TaNbRuN3 (space group Amm2) / hybrid DFT (HSE06) / density of states within about 0.2 eV of the Fermi level 0.267 states/eV per atom
HgCd5S3Se3 (space group P3m1) / PET-OMat-S+D3(BJ) (machine-learned potential) / volume 27 Å³ per atom
lutetium oxysulphide (space group P-3m1) / PET-OMat-S+D3(BJ) (machine-learned potential) / mean lattice thermal conductivity at 300 K 14.94 W/(m K) / lattice thermal conductivity across the c axis at 300 K 17.50 W/(m K) / lattice thermal conductivity along the c axis at 300 K 9.819 W/(m K) / mean lattice thermal conductivity at 300 K with a single isotope of each element 14.99 W/(m K)
MgZrNi2 (space group Amm2) / DFT (r2SCAN) / volume 16 Å³ per atom
BSiGeP (space group Cc) / DFT (r2SCAN) (remark: doubtful) / electron effective mass 0.33 electron masses
Al3PAs2 (space group I-4m2), +1.6% biaxial strain in the (110) plane, other dimensions held / rSCAN / calculated smallest direct gap 2.176 eV
Ra2ZnF6 (space group P-3m1) / mBEEF / formation energy -3.6 eV per atom
CrAgSe4 (space group P2/m) / GAM / density of states within about 0.4 eV of the Fermi level 0.385 states/eV per atom / largest spin moment on one atom 3.371 μB
NaBaAgSnS4 (space group I-4) / DFT-PBEsol / hole mass (harmonic mean over directions) 1.044 m_e / shear modulus (Hill average) 14.80 GPa / Young's modulus (Hill average) 39.55 GPa / elastic constant C11 75.61 GPa / elastic constant C12 37.37 GPa
Sr2Mg2Zn2Si3Ge (space group C2), lattice fixed to that of Sr2Mg2Au2Si3Ge / DFT-PBEsol (remark: without LO-TO splitting) / highest zone-center phonon 374 cm⁻¹
KTaAs2 (space group I-42d), biaxial ε∥ = +1.6%, (001) plane / hybrid DFT (HSE06) / lattice constant a 7.236 Å / lattice constant c 10.50 Å / density 4.467 g/cm³ / mean distance to the nearest neighbour 2.696 Å / shortest distance from K to its first shell of neighbours 3.449 Å / longest distance from K to its first shell of neighbours 3.449 Å
W3VN4 (space group Pm) / hybrid DFT (HSE06) (remark: doubtful: it includes the strain energy of another functional's geometry) / formation energy -0.3 eV per atom
MgHgGe2As4 (space group I-4), +1.2% [001] uniaxial strain / DFT-PBEsol / volume 25 Å³ per atom
CaPd2AgZn2 (space group P-3m1) / hybrid DFT (HSE06) / elastic constant C33 67.43 GPa / elastic constant C44 22.88 GPa / Poisson's ratio (Hill average) 0.340 / longitudinal speed of sound in a polycrystal 3.670 km/s / transverse speed of sound in a polycrystal 1.807 km/s / elastic Debye temperature 228.0 K
K2LuAlO4 (space group P2/m) / DFT (r2SCAN) (remark: without LO-TO splitting) / highest zone-center phonon 592 cm⁻¹
stannite CZGeSe (space group I-42m) / hybrid DFT (HSE06) / calculated smallest direct gap 0.908 eV; vs experiment: Cu2ZnGeSe4 (I-4): band gap 1.38 eV (powder, diffuse reflectance)